{"compound": "InSiTe3", "system": "sheet", "method": "GW (G0W0@r2SCAN)", "calculated smallest direct gap [eV]": 1.997}
{"compound": "ordered Cd0.125Zn0.875O", "space_group": "P3m1", "method": "B1WC", "calculated smallest direct gap [eV]": 1.532}
{"compound": "Pb2CdSnS4", "space_group": "R-3m", "method": "HSE06", "calculated smallest direct gap [eV]": 0.806}
{"compound": "ordered ZnS0.25Te0.75", "space_group": "R3m", "method": "HSE06", "calculated smallest direct gap [eV]": 1.449}
{"compound": "Zn4ScAlO7", "space_group": "P6_3/mmc", "method": "r2SCAN", "calculated smallest direct gap [eV]": 2.397}
{"compound": "CsB3S5", "space_group": "P1", "system": "+1.5% uniaxial strain parallel to [100]", "method": "DD-r2SCANH", "calculated smallest direct gap [eV]": 4.567}
{"compound": "FrKAlAgCl6", "space_group": "F-43m", "method": "RS-DDH", "calculated smallest direct gap [eV]": 4.909, "median energy of the optical transitions [eV]": 12.38}
{"compound": "Li2ZnGeSe4", "space_group": "I-42m", "system": "cell parameters taken from Li2ZnGeS4", "observed": "unstrained Li2ZnGeSe4 (monoclinic, Pc): band gap 2.5 eV (approximate value)", "method": "HSE06", "calculated smallest direct gap [eV]": 2.762, "hole mass (harmonic mean over directions) [m_e]": 0.429}
{"compound": "Ba2GeO2S2", "space_group": "P21/m", "method": "evGW0@r2SCAN", "calculated smallest direct gap [eV]": 4.874}
{"compound": "Pb3Si3N8", "space_group": "P-6", "system": "+1.6% biaxial strain parallel to (0001)", "method": "HSE06", "calculated smallest direct gap [eV]": 1.113, "energy relative to the unstrained cell [meV/atom]": 5.422, "mean in-plane stress, positive in tension [GPa]": 4.092}
{"compound": "germania", "space_group": "P2_1/c", "observed": "GeO2 (rutile, P42/mnm): band gap 4.68 eV (10 K, optical absorption)", "method": "LDA", "calculated smallest direct gap [eV]": 3.422}
{"compound": "zinc silicate phase II", "observed": "Zn2SiO4 (willemite, R-3): band gap 5.4 eV", "method": "PBEsol", "calculated smallest direct gap [eV]": 2.792}
{"compound": "Cs3KRb2O6", "space_group": "Imm2", "system": "-1.2% biaxial strain in the (001) plane", "method": "HSE06", "calculated smallest direct gap [eV]": 3.274, "hole mass (harmonic mean over directions) [m_e]": 2.023, "energy relative to the unstrained cell [meV/atom]": 1.323, "mean in-plane stress, positive in tension [GPa]": -0.598}
{"compound": "ZnAl4P4S", "space_group": "R3m", "method": "r2SCAN", "calculated smallest direct gap [eV]": 2.724}
{"compound": "BaCa2NP", "space_group": "P4/mmm", "method": "r2SCAN", "remark": "doubtful: the gap is so narrow that the bands may be crossed or inverted", "calculated smallest direct gap [eV]": 0.031}
{"compound": "C2H12F6N6Ti", "space_group": "C2/m", "system": "pressure: 8 GPa", "method": "HSE06+D3(BJ)", "calculated smallest direct gap [eV]": 4.316}
{"compound": "MgBePb4S6", "space_group": "Cm", "method": "HSE06", "calculated smallest direct gap [eV]": 2.695, "hole mass (harmonic mean over directions) [m_e]": 0.729}
{"compound": "Ga2AlP3", "space_group": "P3m1", "method": "HSE06@PBE", "calculated smallest direct gap [eV]": 2.622}
{"compound": "bromine", "space_group": "C2/m", "method": "r2SCAN+D3(BJ)", "calculated smallest direct gap [eV]": 0.596}
{"compound": "Al5As4Sb", "space_group": "Imm2", "method": "r2SCAN50", "calculated smallest direct gap [eV]": 3.563}
{"compound": "cesium hexafluoroscandate", "space_group": "Fm-3m", "method": "MS2", "calculated smallest direct gap [eV]": 6.865}
{"compound": "LiAcFeH6", "space_group": "P3m1", "system": "-1% uniaxial strain parallel to [0001]", "method": "B3LYP", "calculated smallest direct gap [eV]": 3.123}
{"compound": "GeSiCSn", "space_group": "I2_12_12_1", "system": "-1% uniaxial strain parallel to [010]", "method": "GW (G0W0@r2SCAN)", "calculated smallest direct gap [eV]": 1.184}
{"compound": "ZrTiPd2Si2", "space_group": "R3m", "method": "HSEsol", "calculated smallest direct gap [eV]": 1.674}